Simulation summary

Pb2GeSiO8 in Cmm2, +1.5% biaxial strain in the (010) plane
functional: PET-MAD-S 1.6 (machine-learned potential)
volume: 11 Å³ per atom

InGaTe2 in I222, no. 23
functional: r²SCAN
volume: 31 Å³ per atom

Cd4ZnSe4Te in R3m, no. 160, [0001] axis strained uniaxially by -2%
functional: Stillinger-Weber (force field)
volume: 27 Å³ per atom

Si2GeO6 in C2, no. 5, +1.2% equibiaxial strain in (001)
functional: SevenNet-0 (machine-learned potential)
volume: 14 Å³ per atom

AgCuBr2 in P3m1, no. 156, +1.5% equibiaxial strain in (0001)
functional: GFN1-xTB (tight binding)
volume: 28 Å³ per atom

KSrCO3F in P-6m2, no. 187, [0001] axis strained uniaxially by +0.75%
functional: r²SCAN
volume: 16 Å³ per atom
expt.: unstrained KSrCO3F (P-6m2): volume 16.07 Å³/atom (293 K, diffraction)

2H-zinc monoselenide, +1% equibiaxial strain in (0001)
functional: GGA-PBEsol
volume: 23 Å³ per atom
expt.: unstrained ZnSe (P63mc): volume 22.39 Å³/atom (diffraction)

Cd3BiNAs2 in P-6m2
functional: r²SCAN
volume: 26 Å³ per atom

In3GaP4 in R3m, no. 160, [0001] axis strained uniaxially by -1%
functional: PET-OMat-S (machine-learned potential)
volume: 25 Å³ per atom

sinoite (disilicon dinitride oxide)
functional: GGA-PBE
volume: 12 Å³ per atom
expt.: volume 11.70 Å³/atom (diffraction)

SnPbZrTiO6 in Imm2, +1.2% biaxial strain in the (001) plane
functional: GGA-PBEsol
volume: 13 Å³ per atom

ZrTeSe4 in Cmmm, no. 65, under an applied pressure of 1.5 GPa
functional: PET-OMat-S (machine-learned potential)
volume: 28 Å³ per atom

zinc pyroarsenate in C2/m, no. 12, +0.5% equibiaxial strain in (100)
functional: GGA-PBE
volume: 13 Å³ per atom
expt.: unstrained Zn2As2O7 (C2/c): volume 12.13 Å³/atom (240 K, diffraction)

MoH in P42/mmc, no. 131
functional: GGA-PBE
volume: 10 Å³ per atom

Hf2ZrSiO8 in R3m, no. 160
functional: GGA-PBE
volume: 10 Å³ per atom

MgScGaO4 in R3m
functional: PET-OMAD-S (machine-learned potential)
volume: 11 Å³ per atom

ZrGeSi2O8 in P3, no. 143
functional: MACE-MPA-0 (machine-learned potential)
volume: 19 Å³ per atom

HfMo2N3 in C2/m, no. 12, C2/m site ordering, fraction of unlike pairs = 50%
functional: PET-MAD-S 1.6 (machine-learned potential)
volume: 11 Å³ per atom

TlNa2AgO2 in I4mm
functional: MACE-MPA-0+D3(BJ) (machine-learned potential)
volume: 17 Å³ per atom

B1 magnesium selenide
functional: SCAN
volume: 20 Å³ per atom

2H-WSSe
functional: PBE+D3(BJ)
volume: 19 Å³ per atom

TiReS3Se in P3m1
functional: PBE+D3(BJ)
volume: 18 Å³ per atom

Cu2AuCl3 in P-3m1, no. 164
functional: SevenNet-l3i5 (machine-learned potential)
volume: 19 Å³ per atom

lead scandium tantalum oxide in P4/mmm, no. 123, under an applied pressure of 2 GPa
functional: SevenNet-0 (machine-learned potential)
volume: 14 Å³ per atom